First-principles data

| Compound | Space group | Case | Method | Remark | Result | experiment |
|---|---|---|---|---|---|---|
| Cs2IBr | I4/mmm | S substituting for Br, under -0.8% of biaxial strain in the (001) plane, 1 in 8 | PBE+D3 | - | computed widest gap near the Fermi level 3.555 eV; computed gap between filled and empty levels 0.000 eV | - |
| LiAgTe(110) slab | F-43m | slab thickness = 4.6 Å | CHGNet 0.3.0+D3(BJ) (machine-learned potential) | - | surface energy 0.40 J/m2 | - |
| ZnGeCl6 | C2 | isolated sheet, number of layers: 1 | r²SCAN+D3(BJ) | - | electron affinity 4.91 eV | - |
| Ti2HfCN2(010) slab | Imm2 | slab thickness = 6.5 Å | DFT-PBEsol | - | density of states within about 0.2 eV of the Fermi level 0.349 states/eV per atom | - |
| wurtzite InN | P63mc | (10-10) surface, 15.3 Å film | DFT-PBEsol | - | ionization energy 5.19 eV | - |
| SrBi2O6(11-20) slab | P-31m | slab thickness = 8.4 Å | hybrid DFT (HSE06) | - | ionization energy 8.13 eV | - |
| InAlO3 | R32 | - | DFT-PBE | - | elastic constant C44 75.56 GPa; highest zone-centre vibration of the computed cell 651.0 cm⁻¹; Poisson's ratio (Hill average) 0.304; longitudinal speed of sound in a polycrystal 7.200 km/s; transverse speed of sound in a polycrystal 3.823 km/s; elastic Debye temperature 573.4 K | - |
| Ge5SiN8 | R-3m | C(N) (next to 4 Ge), 1-in-16 replacement | MACE-MPA-0 (machine-learned potential) | - | substitution energy 2.48 eV | - |
| TaMoS2Se2 | P-6m2 | neutral Se(Mo), vs. pure elements, 24 atoms/cell | PET-OMAD-S (machine-learned potential) | doubtful: it includes the strain energy of another functional's geometry | formation energy 4.62 eV | - |
| GeSi3 | Amm2 | neutral Si interstitial, under +0.75% of biaxial strain in the (11-20) plane, 32-atom cell | DFT (LDA) | - | computed gap between filled and empty levels 0.000 eV | - |
| BaPbZr2O6 | Pmm2 | Lu substituting for Ba, 1 in 4 | DFT-PBE | doubtful | net spin moment of the cell 0.554 μB; largest spin moment on one atom 0.067 μB | - |
| NbWSi4 | Cmmm | neutral Vac(Si) (next to 3 Nb, 5 Si and 2 W), 36-site supercell | DFT (r2SCAN) | - | mean outward shift of the defect site's first shell of neighbours 0.019 Å; largest shift of a host atom 0.082 Å | - |
| InGaZnO4 | R3m | (11-20) surface, 8.4 Å film | PBE0+D4 | doubtful: the cell's symmetry or starting geometry may have kept it from a lower structure | computed smallest direct gap 3.717 eV | bulk InGaZnO4 (R-3m): band gap 3.27 eV (powder, optical gap) |
| In6Te2Se3S | Cm | isolated sheet, number of layers: 1 | PBE+D3 | - | computed band gap 1.52 eV | - |
| WC-type molybdenum mononitride | - | - | DFT-PBEsol | doubtful: it includes the strain energy of another functional's geometry | formation energy -0.54 eV/atom | MoN (phase not stated): formation enthalpy -70 kJ/mol |
| Sc3AlN4 | C2/m | - | DFT-PBEsol | - | density 4.285 g/cm³; mean distance to the nearest neighbour 2.154 Å; lattice constant a 20.33 Å; lattice constant b 3.098 Å; lattice constant c 5.387 Å; β of the conventional cell 95.35 ° | - |
| YAgO2 | P63/mmc | under +1.2% of biaxial strain in the (0001) plane (on the ordered crystal's own axes) | DFT-PBE | - | lattice constant a 3.574 Å; lattice constant c 12.37 Å | - |
| Zr4CN3(010) slab | C2/m | slab thickness = 8.1 Å | SevenNet-0 (machine-learned potential) | - | surface energy 2.34 J/m2 | - |
| gallium(II) sulfide | Pnnm | - | DFT-PBEsol | - | highest zone-centre vibration of the computed cell 385.3 cm⁻¹ | - |
| PdNiGeSi | Pmn2_1 | - | DFT-PBE | - | density of states within about 0.2 eV of the Fermi level 0.281 states/eV per atom | - |
| tetragonal PTO | P4mm | neutral Vac(O) (next to 2 Ti), vs. pure elements, 30 atoms/cell | PW91 | doubtful: it includes the strain energy of another functional's geometry | formation energy 4.83 eV | - |
| Li9Al4(001) slab | C2/m | slab thickness = 15.5 Å | DFT-PBEsol | - | density of states within about 0.2 eV of the Fermi level 0.271 states/eV per atom | - |
| Li2ZnSi3(11-20) slab | P3m1 | slab thickness = 8.1 Å | optB86b-vdW | - | work function 4.21 eV | - |
| Mo6InAs | Pm-3 | neutral As(In), 32-site supercell | DFT (r2SCAN) | - | density of states within about 0.4 eV of the Fermi level 0.533 states/eV per atom | - |
| GaAlN2(100) slab | Pmn2_1 | slab thickness = 4.8 Å | HSE06@PBE | - | computed band gap 2.74 eV | - |
| TlBiSeTe | R3m | - | DFT-PBEsol | - | volume 31.0 Å³/atom | - |
| CsCl-type cesium hydride(110) slab | Pm-3m | slab thickness = 5.4 Å | DFT-PBEsol | - | ionization energy 2.86 eV | - |
| zinc metastannate | R32 | neutral Vac(Sn), 40-site supercell | hybrid DFT (HSE06) | - | computed widest gap near the Fermi level 1.670 eV; computed gap between filled and empty levels 0.000 eV; net spin moment of the cell 4 μB; largest spin moment on one atom 0.533 μB | ZnSnO3 (phase not stated): band gap 3.5 eV (1e+20 carriers per cm³) |
| willemite-II silicon nitride | I-43d | neutral H(i), 28-site supercell | DFT-PBEsol | - | largest shift of a host atom 0.090 Å | - |
| Na3VO4 | I-42m | Hf substituting for V, under +2.4% of biaxial strain in the (001) plane, 1 in 4 | hybrid DFT (HSE06) | - | computed widest gap near the Fermi level 4.613 eV; computed gap between filled and empty levels 0.664 eV; net spin moment of the cell 1 μB; largest spin moment on one atom 0.240 μB | - |
| SiC3 | P-4m2 | - | MEAM (force field) | - | shear modulus (Hill average) 224.4 GPa; Young's modulus (Hill average) 474.8 GPa; Poisson's ratio (Hill average) 0.058; longitudinal speed of sound in a polycrystal 11.19 km/s; transverse speed of sound in a polycrystal 7.665 km/s; elastic Debye temperature 1301 K | - |
| FeAlF5(100) slab | Immm | slab thickness = 5.4 Å | RPBE | - | ionization energy 3.82 eV | - |